Simulation summary

Formula & Space group & Theory & Remark & E_form [eV per atom] & measured \\
\hline
AlGaIn2Sb4 & Pmm2 & PBEsol & - & -0.1 & - \\
MgO6Sn2Zn & R3 & PW91 & doubtful: it includes the strain energy of another functional's geometry & -1.9 & - \\
In2SSe & R3m & SCAN & doubtful: it includes the strain energy of another functional's geometry & -0.6 & - \\
Pb3SiC2 & P3m1 & TPSS & doubtful: it includes the strain energy of another functional's geometry & 0.6 & - \\
CoPt & Pm-3m & PBE & - & 0.1 & CoPt (P4/mmm): formation enthalpy = -25 kJ/mol (thermochemical compilation) \\
Ga2O4Pb & Cc & PBEsol & - & -1.7 & - \\
Cd2Cu2N & P4/mmm & SCAN & doubtful: it includes the strain energy of another functional's geometry & 0.4 & - \\
NbO6Pb2Sc & Amm2 & r2SCAN & doubtful: it includes the strain energy of another functional's geometry & -2.5 & - \\